Calculated properties

crystal	symmetry	system	theory	volume per atom [Å3/atom]	expt.
CdRhF6	P-31c	-	r2SCAN meta-GGA	13.6	-
SC16 gallium monoarsenide	-	-4.5% [111] uniaxial strain	DFT (PBEsol)	20.3	unstrained GaAs (F-43m): volume 22.59 Å³/atom (diffraction)
C5H6O2	P21/c	at 3 gigapascals	rVV10	7.5	C5H6O2 (P21/c) at ambient pressure: volume 9.14 Å³/atom (163 K, diffraction)
r-boron nitride	R3m	at 4.5 gigapascals	r²SCAN+rVV10	8.1	BN (F-43m) at ambient pressure: volume 5.91 Å³/atom (diffraction)